With DFT (r2SCAN), we obtain for Hf4Ni4AlGaSb2 (I-4) a volume of 17.8 Å³/atom.

Calculations on intermetallic Ba2Zn3Ga (Pmm2) with HISS yield a volume of 29.1 Å³/atom.

Calculations on β-beryllia (+4.5% (110) biaxial strain) with MACE-MPA-0 (machine-learned potential) yield a volume of 7.7 Å³/atom. Experiment gives unstrained BeO (P42/mnm) a volume of 6.97 Å³/atom (diffraction).

With optB88-vdW, we obtain for tetragonal perovskite strontium hafnate a volume of 13.7 Å³/atom.

Calculations on intermetallic Ag8CuNi (Cmmm) with PET-OMAD-S (machine-learned potential) yield a volume of 15.5 Å³/atom.

Calculations on intermetallic Ti4RuAg (P4/mmm) with r2SCAN+SOC yield a volume of 16.2 Å³/atom.

Calculations on the chromium germanide CrGe4 (Im-3m) with HISS yield a volume of 18.7 Å³/atom.

With vdW-DF2, we obtain for VWS2Te2 (P3m1) a volume of 24.5 Å³/atom.

With r2SCAN+D3(BJ)-ATM, we obtain for the zinc aluminum tin oxide ZnAl2SnO6 (R3) a volume of 9.7 Å³/atom.

With r2SCAN+rVV10+SOC, we obtain for Ba3SeTe2 (Immm) a volume of 40.7 Å³/atom.

Calculations on Hf2Se2TeS (Pm) with r2SCAN+D3(BJ) yield a volume of 26.4 Å³/atom.

With AM05, we obtain for intermetallic RhAl7 (P4/mmm) a volume of 15.2 Å³/atom.